When InSbS3 (Pnma) is calculated with MACE-MPA-0 (machine-learned potential), the volume per atom is 25.9 A^3/atom.

When Ca2CdSeO6 (R-3) is calculated with r²SCAN+D3(BJ)-ATM, the volume per atom is 11.9 A^3/atom.

We ran HSE06 hybrid DFT on ordered Ag2Sn0.5Ge0.5 (P1) and found that its volume per atom is 18.9 A^3/atom.

We ran PET-OMat-S (machine-learned potential) on Nb3Mo2Co (P4/mmm) and found that its volume per atom is 16.2 A^3/atom.

We ran MS0 on MgHgZn2Se4 (I-42m) and found that its volume per atom is 25.1 A^3/atom.

When ordered ReS1.5Se0.5 (Pm) is calculated with vdW-DF-C09, the volume per atom is 17.9 A^3/atom.

When FrK4Br5 (Immm) is calculated with HSE06 hybrid DFT, the volume per atom is 40.5 A^3/atom.

We ran DFT (PBEsol) on BaCuSiGe2 (I4mm) and found that its volume per atom is 19.7 A^3/atom.

Experimentally, unstrained PtGe (Pnma) has a volume of 16.08 Å³/atom (diffraction). We ran r²SCAN+SOC on MnP-type platinum monogermanide (-0.75% biaxial strain in the (100) plane) and found that its volume per atom is 16.3 A^3/atom.

When BaSr3SbBr5 (Imm2) (-0.8% biaxial strain in the (010) plane) is calculated with BEEF-vdW, the volume per atom is 39.0 A^3/atom.

When Zr2SiGeTeSe (Pmm2) is calculated with HSE06 hybrid DFT, the volume per atom is 20.5 A^3/atom.

We ran r²SCAN0 on BeCdGeTe4 (I-4) and found that its volume per atom is 30.3 A^3/atom.

We ran r2SCAN meta-GGA on Sn2CGe (P3m1) and found that its volume per atom is 22.0 A^3/atom.

We ran r²SCAN+D3(BJ)-ATM on TiSi3C4 (Pmm2) (-0.5% biaxial strain in the (001) plane) and found that its volume per atom is 10.9 A^3/atom.

We ran HSE06 hybrid DFT on CaTl2SiSe4 (I-42m) and found that its volume per atom is 28.7 A^3/atom.

Measurements on Ta2Se (P4/nmm) find a volume of 18.67 Å³/atom (diffraction). We ran DFT (PBEsol) on Ta2Se (P4/nmm) and found that its volume per atom is 18.5 A^3/atom.